{"compound": "orthorhombic Ga₂Sn₂S₅", "space_group": "Pna2₁", "observed": "volume = 23.33 Å³/atom (diffraction)", "method": "r²SCAN", "atomic volume [Å^3/atom]": 24.2}
{"compound": "cubic YPd", "space_group": "P2₁3", "method": "r²SCAN", "atomic volume [Å^3/atom]": 22.8}
{"compound": "orthorhombic CaTiN₂", "space_group": "Cmc2₁", "observed": "CaTiN2 (Pmmn): volume = 13.41 Å³/atom (293 K, diffraction)", "method": "r²SCAN", "atomic volume [Å^3/atom]": 13.8}
{"compound": "monoclinic Pd₄Ga₃Sn", "space_group": "P2₁", "method": "r²SCAN", "atomic volume [Å^3/atom]": 15.8}
{"compound": "orthorhombic Li₂CdGeSe₂S₂", "space_group": "Pmn2₁", "method": "HSE06+D3", "atomic volume [Å^3/atom]": 21.8}
{"compound": "trigonal SrGe₄O₉", "space_group": "P321", "observed": "volume = 12.60 Å³/atom (293 K, diffraction)", "method": "r²SCAN", "atomic volume [Å^3/atom]": 12.7}
{"compound": "tetragonal NiSc₂RuTe₂", "space_group": "I4̄2d", "method": "r²SCAN+rVV10", "atomic volume [Å^3/atom]": 19.5}
{"compound": "rhombohedral Li₂Pb₂TeSe₂", "space_group": "R3̄m", "method": "r²SCAN+rVV10", "atomic volume [Å^3/atom]": 26.0}
{"compound": "monoclinic Hg₂Nb₂O₇", "space_group": "C2/c", "method": "r²SCAN", "atomic volume [Å^3/atom]": 13.7}
{"compound": "orthorhombic ScMg₅", "space_group": "Cmmm", "method": "r²SCAN", "atomic volume [Å^3/atom]": 22.7}
{"compound": "orthorhombic Mg₄InSbTe₄", "space_group": "Imm2", "method": "HSE", "atomic volume [Å^3/atom]": 34.2}
{"compound": "orthorhombic Zn₂OH(OH)", "space_group": "Pmn2₁", "method": "r²SCAN", "atomic volume [Å^3/atom]": 10.6}
{"compound": "trigonal TiNb₂S₆", "space_group": "P3m1", "method": "r²SCAN+rVV10", "atomic volume [Å^3/atom]": 19.5}
{"compound": "monoclinic Sr₁₂CoMo₁₁O₄₈", "space_group": "C2", "method": "r²SCAN+U", "atomic volume [Å^3/atom]": 14.6}
{"compound": "orthorhombic K₂B₅C₄N₃", "space_group": "Amm2", "method": "r²SCAN+rVV10", "atomic volume [Å^3/atom]": 15.1}
{"compound": "monoclinic Li₂Nb₄O₁₁", "space_group": "C2/c", "method": "r²SCAN", "atomic volume [Å^3/atom]": 12.1}
{"compound": "trigonal Tl₂Sc₆Sb₃Se₆", "space_group": "P3̄1m", "method": "r²SCAN", "atomic volume [Å^3/atom]": 27.3}
{"compound": "monoclinic LiSi₆N₄", "space_group": "Cc", "method": "r²SCAN", "atomic volume [Å^3/atom]": 13.1}
{"compound": "Rb4TeSe", "space_group": "P21/m", "method": "r²SCAN+rVV10", "atomic volume [Å^3/atom]": 41.2}
{"compound": "rhombohedral CaLa₂Te₄", "space_group": "R3̄m", "method": "r²SCAN+rVV10", "atomic volume [Å^3/atom]": 37.5}
{"compound": "trigonal Bi₁₄SnTcAs₈S₁₂", "space_group": "P3m1", "method": "r²SCAN+rVV10", "atomic volume [Å^3/atom]": 25.9}
{"compound": "Mg3ScN3", "space_group": "P63/mmc", "method": "r²SCAN", "atomic volume [Å^3/atom]": 12.1}
{"compound": "ZrRuB", "space_group": "Pmma", "method": "r²SCAN", "atomic volume [Å^3/atom]": 13.3}
{"compound": "triclinic GdGe₁₆PTe₃₀", "space_group": "P1", "method": "r²SCAN+rVV10", "atomic volume [Å^3/atom]": 32.9}
{"compound": "inverse spinel CdIn₂S₄", "space_group": "Imma", "observed": "CdIn2S4 (Fd-3m): volume = 22.48 Å³/atom (diffraction)", "method": "r²SCANh", "atomic volume [Å^3/atom]": 23.1}
{"compound": "tetragonal LiTiPd", "space_group": "P4/nmm", "method": "BEEF-vdW", "atomic volume [Å^3/atom]": 15.5}
{"compound": "HgTe", "space_group": "Pnma", "observed": "HgTe (F-43m): volume = 33.50 Å³/atom (diffraction)", "method": "r²SCAN+rVV10", "atomic volume [Å^3/atom]": 32.4}
{"compound": "orthorhombic LuNiAl₄", "space_group": "Cmcm", "method": "r²SCAN", "atomic volume [Å^3/atom]": 16.5}
{"compound": "monoclinic Li₅GaGe₂O₈", "space_group": "P2₁", "method": "r²SCAN", "atomic volume [Å^3/atom]": 10.8}
{"compound": "RbSc2Ti3N6", "space_group": "P63/mmc", "method": "r²SCAN", "atomic volume [Å^3/atom]": 11.5}
{"compound": "hexagonal W₂B₃", "space_group": "P6₃/mmc", "method": "r²SCAN", "atomic volume [Å^3/atom]": 10.3}
{"compound": "hexagonal CsZr₄N₅", "space_group": "P6̄m2", "method": "r²SCAN+rVV10", "atomic volume [Å^3/atom]": 14.2}